First-principles data

* Se2Te5Zn7 (R3m), (0001)-plane biaxial strain: -2.4%, cell clamped out of plane: PET-OMat-S (machine-learned potential) elastic strain energy 11.70 meV per atom, average in-plane stress (tensile positive) -2.965 GPa
* AlO6ScY2 (P4/mmm): PBE electron effective mass m* 0.51 m₀
* ordered Si0.5Sn0.5 (P63mc): MS2 computed energy band gap 0.64 eV
* ordered In0.5Al0.5GaO3 (Cm), uniaxial strain ∥ [100]: +3.6%: r2SCAN a 11.85 Å, lattice parameter b 3.045 Å, lattice constant c 6.225 Å, calculated density 5.804 g cm⁻³, mean distance to the closest neighbouring atom 1.889 Å, shortest In–neighbor distance in the first coordination shell 1.995 Å
* ordered Mg0.5Zn0.5S0.5Se0.5 (P3m1): r2SCAN calculated density 3.675 g cm⁻³, mean distance to the closest neighbouring atom 2.417 Å, a 3.999 Å, lattice constant c 13.10 Å, mean bond length between the Mg site and its 4 nearest neighbours 2.483 Å
* rock-salt PbSe (Fm-3m): WC computed smallest direct gap 0.158 eV [experimental value: smallest direct gap 0.29 eV (rocksalt, 300 K, direct)]
* CoFe6Pt (P4/mmm), uniaxial strain ∥ [110]: -1%: PBE net magnetic moment μ 2.29 μ_B/atom
* ordered Mg0.5Zn0.5Ga2O4 (F-43m): PBE0 computed smallest direct gap 5.183 eV [experimental value: Mg0.5Zn0.5Ga2O4 (alloy, spinel, Fd-3m): band gap 4.75 eV (single crystal)]
* GaAlP2 (Pmc21), -1.2% uniaxial strain along [001]: SevenNet-l3i5 (machine-learned potential) elastic strain energy 1.353 meV per atom, uniaxial stress (tension positive) -1.720 GPa
* delta-H2Ti, at 3 GPa: PET-OMat-S (machine-learned potential) (remark: without LO-TO splitting) highest optical phonon frequency at Γ 1311 1/cm
* wurtzite CdSe: r2SCAN+D3(BJ) average volume per atom 28.4 Å3/atom [experimental value: volume 28.05 Å³/atom (diffraction)]
* ordered W0.5Mo0.5 (Ama2), (010) biaxial strain, ε = +1.6%: PBEsol average volume per atom 16.1 Å3/atom
* cubic Br6K2Sn: r2SCAN calculated density 3.733 g cm⁻³, mean distance to the closest neighbouring atom 2.870 Å, a 10.64 Å, mean bond length between the Sn site and its 6 nearest neighbours 2.616 Å [experimental value: a = 10.5 Å (J1_1 (K2PtCl6 type), diffraction); Br6K2Sn (phase not stated): density 3.783 g/cm³]
* ordered In0.5Ga0.5N (R3m): HSE06 computed energy band gap 1.25 eV [experimental value: In0.5Ga0.5N (alloy, wurtzite, P63mc): band gap 1.75 eV (film, 295 K, optical absorption)]
* O6Pb2SnTi (P4mm): PBE electron effective mass m* 0.55 m₀
* Al3Co3NbTi (R-3m): MACE-MPA-0 (machine-learned potential) C44 51.31 GPa, Poisson's ratio from the Hill-averaged bulk and shear moduli 0.305, aggregate compressional wave velocity V_P 6.067 km s⁻¹, transverse wave speed c_T in a polycrystalline solid 3.215 km s⁻¹, θ_D from elastic constants 448.0 K
* simple cubic Bi: LDA D(E) averaged from about 0.2 eV below to about 0.2 eV above E_F 0.518 states/eV per atom, average Fermi velocity 17.63 10⁵ m/s
* AuGaSeTe (P3m1): PBE+D3(BJ) D(E) averaged from about 0.2 eV below to about 0.2 eV above E_F 0.370 states/eV per atom
* SeSnTe, 2D form, using the WSeTe cell parameters: WC (remark: doubtful) work function Φ 5.45 eV
* Ga2AlAs3 (P3m1), -1.2% biaxial strain in the (0001) plane: PW91 hole effective mass (harmonic mean over directions) 0.156 m₀
* Li2NbBiO6 (R-3): MACE-MPA-0 (machine-learned potential) ΔH_f -1.97 eV per atom
* hexagonal diamond (C), at 4 GPa: GFN1-xTB (tight binding) average volume per atom 5.5 Å3/atom [experimental value: C (P63/mmc) at ambient pressure: volume 5.56 Å³/atom (diffraction)]
* SSeSn (Cm), (100) biaxial strain, ε = -2.4%: GLLB-SC computed smallest direct gap 1.477 eV
* CoLa4NaO8 (Cmmm): PBE+U average volume per atom 13.9 Å3/atom
* Al6As5Sb (P3m1): HSE06@PBE computed smallest direct gap 1.330 eV
* In3P2Sb (I-4m2), (110) biaxial strain, ε = -0.5%: LDA+SOC elastic strain energy 0.338 meV per atom, average in-plane stress (tensile positive) -0.396 GPa
* orthorhombic O4PV (Cmcm): PBEsol (remark: not the ground state) largest local spin magnetic moment μ_spin 1.869 Bohr magnetons [experimental value: ordered moment 0.8 μB (for V, 2 K, neutron powder diffraction)]
* wurtzite Si0.5Ge0.5: PBE ΔH_f 0.04 eV per atom
* CoSiV (F-43m), (001) biaxial strain, ε = -1%: PBE (remark: doubtful) electron effective mass m* 0.32 m₀
* bcc Ta: revPBE average volume per atom 18.6 Å3/atom [experimental value: volume 18.01 Å³/atom (diffraction)]
* Hf3ZrO8 (Amm2), -1.6% uniaxial strain along [100]: optB88-vdW computed smallest direct gap 4.440 eV
* As2FeNi2O8 (Cmce): PBE+U net magnetic moment μ 0.00 μ_B/atom